First-principles data

Calculations on Pb₂ZrTiO₆ [P4/mmm, tetragonal] (at 5 GPa) with PBE (remark: without LO-TO splitting) yield an ω_max(Γ) of 797 cm⁻¹.

Calculations on Cd₂MgSeTe₂ [P3m1, trigonal] with revPBE+D3(BJ) (remark: without LO-TO splitting) yield an ω_max(Γ) of 310 cm⁻¹.

With rVV10, we obtain for VS₂ [P3̄m1, trigonal] (remark: without LO-TO splitting) an ω_max(Γ) of 414 cm⁻¹. In the lab, it shows a highest zone-centre phonon of 390 cm⁻¹ (powder, 5 K, far-infrared absorption in a CsI pellet).

With PBE, we obtain for CdTe [P6₄22, hexagonal] (remark: without LO-TO splitting) an ω_max(Γ) of 153 cm⁻¹. As measured, CdTe (F-43m) has a highest zone-centre phonon of 141 cm⁻¹ (Raman scattering).

Calculations on Ga₃AlN₃P [P3m1, trigonal] with MACE-MPA-0 (machine-learned potential) (remark: without LO-TO splitting) yield an ω_max(Γ) of 634 cm⁻¹.

Calculations on GaP [F4̄3m, cubic] (on the lattice of GaAs) with PET-OMAD-S (machine-learned potential) (remark: without LO-TO splitting) yield an ω_max(Γ) of 298 cm⁻¹. Experiment gives unstrained GaP (F-43m) a highest zone-centre phonon of 366 cm⁻¹ (300 K, infrared reflectivity).

Calculations on PdRhCo₄Pt₂ [P2/m, monoclinic] with MACE-MPA-0 (machine-learned potential) (remark: without LO-TO splitting) yield an ω_max(Γ) of 226 cm⁻¹.

Calculations on LiInS₂ [P3m1, trigonal] with PET-MAD-S 1.6 (machine-learned potential) (remark: without LO-TO splitting) yield an ω_max(Γ) of 409 cm⁻¹. In experiments on LiInS2 (Pna21), the highest zone-centre phonon is 400 cm⁻¹ (at room temperature, by infrared reflectivity, on a single crystal).

Calculations on rock-salt KF with PET-OMat-S (machine-learned potential) (remark: without LO-TO splitting) yield an ω_max(Γ) of 168 cm⁻¹. As measured, it has a highest zone-centre phonon of 185.8 cm⁻¹.

With PBEsol, we obtain for Ru3Ga [Fm-3m] (remark: without LO-TO splitting) an ω_max(Γ) of 213 cm⁻¹.

Calculations on Hf₂TiIrSi₄ [Pm, monoclinic] with PET-OMAD-S (machine-learned potential) (remark: without LO-TO splitting) yield an ω_max(Γ) of 436 cm⁻¹.

Calculations on WS₂ [P6₃/mmc, hexagonal] (+2.4% biaxial strain in the (0001) plane) with PBE+D3(BJ) (remark: without LO-TO splitting) yield an ω_max(Γ) of 427 cm⁻¹. As measured, WS2 (P63/mmc) has a highest zone-centre phonon of 438 cm⁻¹ (at 300 K, by infrared reflectance, on a pressed pellet).

With LDA, we obtain for Pb2SSe [R-3m] (remark: without LO-TO splitting) an ω_max(Γ) of 197 cm⁻¹.

With PBEsol, we obtain for a 2D form of PbTe (remark: without LO-TO splitting) an ω_max(Γ) of 133 cm⁻¹.

Calculations on NaAgBr₂ [P3m1, trigonal] with PET-MAD-S 1.6 (machine-learned potential) (remark: without LO-TO splitting) yield an ω_max(Γ) of 206 cm⁻¹.

Calculations on AuAlSe₂ [P3m1, trigonal] with PET-MAD-S 1.6 (machine-learned potential) (remark: without LO-TO splitting) yield an ω_max(Γ) of 379 cm⁻¹.

With MACE-MPA-0+D3(BJ) (machine-learned potential), we obtain for Sr₄Sb₂O [I4/mmm, tetragonal] (on the lattice of Ba4Sb2O) (remark: without LO-TO splitting) an ω_max(Γ) of 207 cm⁻¹.

With r²SCAN, we obtain for Zn₄SeTe₃ [Pm, monoclinic] (remark: without LO-TO splitting) an ω_max(Γ) of 202 cm⁻¹.

Calculations on CoAl₃ [Pm3̄m, cubic] (+1.5% uniaxial strain along [111]) with CHGNet 0.3.0 (machine-learned potential) (remark: without LO-TO splitting) yield an ω_max(Γ) of 350 cm⁻¹.

With rigid-ion Morse (force field), we obtain for K2NiF4-type Ba₂SnO₄ (-1.5% biaxial strain in the (001) plane) (remark: without LO-TO splitting) an ω_max(Γ) of 736 cm⁻¹.

With PET-MAD-S 1.6 (machine-learned potential), we obtain for LaAlO3 [I4/mcm] (-3% uniaxial strain along [001]) (remark: without LO-TO splitting) an ω_max(Γ) of 808 cm⁻¹.

Calculations on Zn3Sb2S2Cl8 [C2/m] with PET-MAD-S 1.6 (machine-learned potential) (remark: without LO-TO splitting) yield an ω_max(Γ) of 400 cm⁻¹.

Calculations on HfZr₃O₈ [Pmm2, orthorhombic] (-1.6% biaxial strain in the (100) plane) with PET-MAD-S 1.6+D3(BJ) (machine-learned potential) (remark: without LO-TO splitting) yield an ω_max(Γ) of 711 cm⁻¹.

Calculations on Be [P6₃/mmc, hexagonal] (-1.6% biaxial strain in the (0001) plane) with PET-MAD-S 1.6 (machine-learned potential) (remark: without LO-TO splitting) yield an ω_max(Γ) of 664 cm⁻¹.